Calculations on zinc blende AlSb with DFT (LDA) yield a calculated bandgap energy of 1.2 eV. In experiments on AlSb (F-43m), the band gap is 1.62 eV (300 K).
Calculations on antifluorite Na2O with GW (G0W0@PBE) yield a calculated bandgap energy of 3.7 eV.
With DFT-PBEsol, we obtain for MgPd3 in I4/mmm a calculated bandgap energy of 0.0 eV.
Calculations on NaCl-type BrNa with HSE06@PBE yield a calculated bandgap energy of 5.3 eV. Experimentally, it has a band gap of 7.5 eV (NaCl structure).
With HSE06@PBE, we obtain for zinc-blende ZnSe in F-43m a calculated bandgap energy of 2.4 eV. Experiment gives it a band gap of 2.8 eV (cubic).
With DFT (r2SCAN), we obtain for Os in P6_3/mmc (+1.6% biaxial strain in the (0001) plane) a calculated bandgap energy of 0.0 eV. In experiments on unstrained Os (P63/mmc), the band gap is 0 eV (a metal, no gap).
With HSE03, we obtain for cubic Mg2Si (+2.4% uniaxial strain along [111], other dimensions held) a calculated bandgap energy of 0.4 eV. In the lab, unstrained Mg2Si (Fm-3m) shows a band gap of 0.78 eV (optical indirect gap).
With GW (G0W0@PBE), we obtain for sinoite (N2OSi2) (at 12 GPa) a calculated bandgap energy of 7.7 eV.